Computed values

Compound & Symmetry & System & Method & Remark & Result & measured \\
\hline
Al$_2$InP$_2$N & No. 156 & - & DFT-r2SCAN & without LO-TO splitting & highest-frequency Γ mode without LO–TO splitting 695 1/cm & - \\
MnTe$_2$ & No. 164 & on the lattice of VTe2 & BEEF-vdW & doubtful: it relaxed to a cell whose proportions differ from the given one's by over 8% & calculated E$_g$ 0.00 eV & - \\
Zn$_3$Ti & No. 194 & - & mBEEF & - & average volume per atom 14.4 Å3/atom & Zn3Ti (Pm-3m): volume = 15.20 Å³/atom (diffraction) \\
YInSc$_3$N$_5$ & No. 44 & - & DFT-r2SCAN & without LO-TO splitting & highest-frequency Γ mode without LO–TO splitting 627 1/cm & - \\
IrMn$_3$Hf$_2$ & No. 166 & - & PBEsol+DMFT & not the ground state & calculated E$_g$ 0.00 eV & - \\
GaHg$_2$NaTe$_4$ & No. 121 & on the lattice of AgHg2GaTe4 & DFT-PBEsol & - & calculated E$_g$ 0.37 eV & - \\
CdB2SiO6 & R-3 & - & RPA@r²SCAN & - & ΔE$_f$ -2.48 eV/atom & - \\
Hf$_2$CS MAX phase & - & - & DFT-r2SCAN & - & e-ph resistivity at 300 K (I ∥ ab) 11.77 μΩ cm; phonon-limited electrical resistivity ρ$_c$ at 300 K 23.73 μΩ cm; λ 0.154; mean free path of electrons at 300 K 22.01 nm & - \\
Al$_2$Ir$_5$La & No. 139 & - & DFT-r2SCAN & - & calculated density 15.34 g/cc; mean nearest-neighbour (NN) spacing 2.655 Å; cell parameter a 4.172 Å; lattice parameter c 14.36 Å; mean distance between the Ir site and its first-shell neighbors 2.859 Å & - \\
SnCdPb$_2$Te$_4$ & No. 160 & - & HISS & - & conduction-band effective mass 0.15 m0 & - \\
K$_6$B$_2$As$_3$P & No. 1 & - & DFT-r2SCAN & - & hole effective mass (harmonic mean over directions) 1.066 m0; maximum zone-centre vibrational frequency of the computational cell 1070 1/cm; enthalpy of mixing ΔH$_{mix}$ from the C2/c end members K$_3$BP$_2$ and K$_3$BAs$_2$ 0.214 meV/atom & - \\
NbRhO$_4$ & No. 65 & - & DFT-r2SCAN & - & average volume per atom 11.1 Å3/atom & - \\
scheelite-type YVO4 & I41/a & - & optPBE-vdW & - & calculated minimum vertical band gap 2.654 eV & YVO4 (I41/amd): optical gap = 4.0 eV (approximate absorption edge) \\
Zn$_4$SSe$_3$ & No. 121 & +2% uniaxial strain along [001] & sX-LDA & - & calculated minimum vertical band gap 2.392 eV & - \\
Cu$_5$W & No. 155 & - & vdW-DF-cx & doubtful: the cells may be in different spin or electronic states, so their differences needn't come from the stated change & DOS within ~0.2 eV of E$_F$ 0.908 states/eV per atom & - \\
Ti$_5$ZrO$_2$ & No. 44 & - & DFT-r2SCAN & doubtful: the cells may differ in a second way, such as a distortion that only some of them made, so their differences needn't come from the stated change & mean bond length at the Ti site for 2-fold coordination 2.069 Å & - \\
β-Sn & - & +0.5% uniaxial strain along [100] & SevenNet-l3i5 (machine-learned potential) & - & average volume per atom 28.4 Å3/atom & unstrained Sn (I41/amd): volume = 27.06 Å³/atom (298 K, diffraction) \\
Sr$_3$S$_2$Te & No. 164 & - & MVS & - & calculated minimum vertical band gap 2.723 eV & - \\
ScCuO$_2$ & No. 12 & - & DFT-r2SCAN & - & average volume per atom 12.8 Å3/atom & ScCuO2 (P63/mmc): volume = 12.79 Å³/atom (300 K, diffraction) \\
Ga$_3$Fe$_4$Ge & No. 123 & - & DFT-PBEsol & - & average volume per atom 11.6 Å3/atom & - \\
BaAlAu2Ga & I-4m2 & - & DFT-r2SCAN & - & average volume per atom 23.3 Å3/atom & - \\
Cu$_2$RuTa & No. 139 & - & DFT-r2SCAN & - & e-ph resistivity at 300 K (I ∥ ab) 17.08 μΩ cm; phonon-limited electrical resistivity ρ$_c$ at 300 K 28.27 μΩ cm; λ 0.369; mean free path of electrons at 300 K 8.592 nm & - \\
SnCd$_2$Cs$_4$Si & No. 38 & - & PET-OMat-S (machine-learned potential) & - & incompressibility 11 GPa & - \\
GaCaSr$_2$N$_3$ & No. 123 & - & r²SCAN0 & - & calculated E$_g$ 1.22 eV & - \\